Hg$_3$Se$_2$Cl$_2$ (space group I2$_1$3), in the Hg$_3$Te$_2$Cl$_2$ lattice by DFT (LDA) → computed smallest direct gap 1.680 eV; vs expt.: unstrained Hg3Se2Cl2 (I213): band gap = 3.2 eV (diffuse reflectance)
In$_3$Al$_2$PSb$_4$ (space group R3m), (0001) plane strained biaxially by +1% by PBE0 → computed smallest direct gap 0.918 eV
CaCdZnO3 (space group P21/m) by HSEsol → computed smallest direct gap 2.838 eV
Zn$_6$HfO$_8$ (space group Fm$\bar{3}$m) by HISS → computed smallest direct gap 4.049 eV, hole mass (harmonic mean over directions) 0.809 m_e, shear modulus (Hill average) 64.08 GPa, Young's modulus (Hill average) 170.0 GPa, elastic constant C11 215.1 GPa, elastic constant C12 137.2 GPa
GeSi3 (space group Cmcm), -2.25% biaxial strain in the (001) plane by GW (G0W0 from HSE06) → computed smallest direct gap 0.825 eV
Cs$_2$HfBr$_5$I (space group I4mm), +2% axial strain along [110] at fixed cross-section by r2SCANh → computed smallest direct gap 3.800 eV
Mg$_2$Be$_4$S$_3$Se$_3$ (space group P3m1) by r2SCAN+rVV10 → computed smallest direct gap 4.053 eV
NaBaTeF (space group P4/nmm) by DFT (r2SCAN) → computed smallest direct gap 3.223 eV